{"formula": "NiZrTiSi3", "sg": "No. 38", "xc": "MACE-MPA-0 (machine-learned potential)", "formation energy from the elements [eV atom⁻¹]": -0.5}
{"formula": "C17H15NO4", "sg": "P1", "xc": "DFT-LDA", "m_e* [m_e]": 4.47}
{"formula": "orthorhombic tridymite (silica)", "sg": "No. 20", "case": "+2% uniaxial strain along [100]", "xc": "DFT-LDA", "computed smallest direct gap [eV]": 5.397, "expt.": "unstrained SiO2 (P42/mnm): optical gap = 8.75 eV (single crystal, 290 K, optical absorption threshold)"}
{"formula": "Ni5Ir", "sg": "No. 65", "xc": "GGA-PBEsol", "crystallographic density D_x [g/cc]": 12.14, "average nearest-neighbour interatomic distance [Å]": 2.478, "unit-cell parameter a [Å]": 3.544, "b lattice parameter [Å]": 10.55, "length of lattice vector c [Å]": 3.552, "average Ir-site bond length (12 nearest neighbors) [Å]": 2.512}
{"formula": "Cr3Ti2Hf2N7", "sg": "No. 160", "xc": "GGA-PBEsol", "unit-cell parameter a [Å]": 3.057, "length of lattice vector c [Å]": 49.35, "crystallographic density D_x [g/cc]": 8.812, "average nearest-neighbour interatomic distance [Å]": 2.097, "smallest first-neighbour distance of chromium [Å]": 2.051, "maximum distance from Cr to its first-shell neighbors [Å]": 2.105}
{"formula": "CuBa2F6", "sg": "No. 139", "xc": "rVV10", "magnetization M [μ_B/atom]": 0.1}
{"formula": "RuMn3Ti4", "sg": "No. 47", "xc": "MS-PBEl", "mean atomic volume [Å³/atom]": 14}
{"formula": "CrCdF6", "sg": "No. 148", "xc": "r²SCAN+rVV10", "mean atomic volume [Å³/atom]": 13, "expt.": "volume = 13.42 Å³/atom (diffraction)"}